DFT results

| crystal | symmetry | case | functional | remark | result | experiment |
|---|---|---|---|---|---|---|
| Mn3Se4 | #227 | on the lattice of Ni3Se4 | r2SCAN | - | total magnetic moment per atom 1.72 μB/atom | - |
| Ba2GaSb2 | #36 | - | r2SCAN | - | enthalpy of formation -0.94 eV per atom | - |
| CN | #58 | - | rSCAN | - | calculated minimum direct band gap 4.942 eV | - |
| Ag3F7Ge | #160 | -3% uniaxial strain along [11-20] | PBEsol | doubtful | directional harmonic mean hole mass ⟨1/mh*⟩⁻¹ 4.174 m_0 | - |
| Ir3CuAl4 | Pmmm | - | r2SCAN | - | N(E) within ~0.2 eV of EF 0.362 states/eV per atom | - |
| BiNaZn | #129 | - | r2SCAN | - | N(E) within ~0.2 eV of EF 0.108 states/eV per atom | - |
| AlGaN4Y2 | #12 | +1% uniaxial strain along [010] | HSE06 | - | volume per atom 11.6 Å3/atom | - |
| AsCu3Te4 | #121 | +1.5% shear strain between [110] and [001] | PET-OMat-S (machine-learned potential) | - | strain energy Es 0.397 meV atom⁻¹; σ_shear 0.312 GPa | - |
| alpha-KrF2 | I4/mmm | at 0.5 GPa | HSE06+D3 | - | calculated minimum direct band gap 5.515 eV | - |
| BiO3Sc | #12 | - | r2SCAN | - | volume per atom 14.4 Å3/atom | BiO3Sc (C2): volume = 13.73 Å³/atom (diffraction) |
| Sb3ScSe4Te2 | #8 | -2% uniaxial strain along [010] | HSE06+D3 | - | calculated minimum direct band gap 1.249 eV | - |
| Rb3K2AgSb2 | R-3m | - | r2SCAN | - | calculated minimum direct band gap 1.470 eV | - |
| Pb5Se6Zn | #12 | +3% uniaxial strain along [001] | GW (G0W0@HSE06) | - | calculated minimum direct band gap 1.118 eV | - |
| BiCaCu | #186 | - | r2SCAN | doubtful: it relaxed to a cell whose proportions differ from the given one's by over 8% | enthalpy of formation -0.58 eV per atom | - |
| Sn3Hg3Se5Te | P4mm | - | BLYP | - | calculated band gap 0.00 eV | - |
| VMnIrNi | Pmmm | - | PBEsol | doubtful | bulk elastic modulus 242 GPa | - |
| rutile O2Ru | - | - | HSEsol | - | calculated band gap 0.00 eV | band gap = 0 eV (rutile, metallic, no gap) |
| Zr6CuP2 | P-62m | - | PET-MAD-S 1.6 (machine-learned potential) | - | elastic tensor component C44 78.16 GPa; Poisson's ratio (Hill) 0.281; longitudinal acoustic velocity (polycrystalline average) 5.676 km s⁻¹; aggregate shear-wave velocity VS 3.134 km s⁻¹; θD^el 390.2 K | - |
| MnCo7 | Fm-3m | +1% biaxial strain in the (110) plane | SevenNet-l3i5 (machine-learned potential) | - | strain energy Es 2.148 meV atom⁻¹; mean in-plane stress (negative in compression) 3.191 GPa | - |
| Ba2O6SbTl | #225 | -3% biaxial strain in the (001) plane | PBEsol | - | volume per atom 14.4 Å3/atom | - |
| SrPdTl | P-62m | - | PBEsol | - | mass density 8.966 g/cm^3; nearest-neighbor distance averaged over all atoms 2.996 Å; a-axis length 7.860 Å; unit-cell edge length c 4.137 Å; average distance from the Tl site to its 12 nearest neighbors 3.277 Å | - |
| Hf2WAl2Ga | C2/m | - | MS-B86bl | - | calculated band gap 0.00 eV | - |
| MgMn2GeO6 | R3 | - | M06-SX | - | maximum site-projected spin moment 4.573 Bohr magnetons | - |
| O6Rb2RuSc | #225 | on the lattice of K2ScRuO6 | MACE-MPA-0 (machine-learned potential) | - | Hill-averaged shear modulus GH 75.36 GPa; Hill-averaged Young's modulus 193.2 GPa; elastic tensor component C11 264.9 GPa; elastic tensor component C12 88.75 GPa; elastic tensor component C44 67.90 GPa; Poisson's ratio (Hill) 0.282 | - |
| FeGaIn | #47 | - | rMS-RPBEl | - | total magnetic moment per atom 0.49 μB/atom | - |
| GaHgSbTe | #160 | - | r²SCAN50 | - | calculated minimum direct band gap 2.533 eV | - |
| Na6CdSn2 | C2/m | -3% biaxial strain in the (100) plane, other dimensions held | LAK | - | N(E) within ~0.2 eV of EF 0.107 states/eV per atom | - |
| C22H14N2 | #14 | - | HSE06+D3(BJ) | - | frequency of the lowest Γ-point optical mode (negative values denote imaginary frequencies) 37.27 cm⁻¹ | - |
| GeO6TeY | #149 | - | r2SCAN | - | mass density 5.665 g/cm^3; nearest-neighbor distance averaged over all atoms 1.969 Å; a-axis length 5.175 Å; unit-cell edge length c 4.868 Å; average distance from the Y site to its 6 nearest neighbors 2.309 Å | - |
| rhombohedral perovskite AlBiO3 | - | +2.4% uniaxial strain along [11-20], other dimensions held | MS2 | - | electron effective mass 0.37 m_0 | - |
| NbFe2Ni5 | I4/mmm | on the lattice of CrFe2Ni5 | PET-OMat-S (machine-learned potential) | - | Hill-averaged shear modulus GH 91.40 GPa; Hill-averaged Young's modulus 240.3 GPa; elastic tensor component C11 364.6 GPa; elastic tensor component C12 105.7 GPa; elastic tensor component C13 175.8 GPa; elastic tensor component C33 300.9 GPa | - |
| As3La4PPd2Pt2 | #5 | -2% biaxial strain in the (001) plane | MACE-MPA-0 (machine-learned potential) | - | volume per atom 22.0 Å3/atom | - |